DFT results

Crystal; Symmetry; Functional; Result; expt.
Bi2O2Se; I4/mmm; DFT-r2SCAN; net spin moment 0.00 μB per atom; -
P2O5; C2; B3LYP; mean atomic volume 14.3 Å^3/atom; P2O5 (Pnma): volume 11.50 Å³/atom (233 K, diffraction)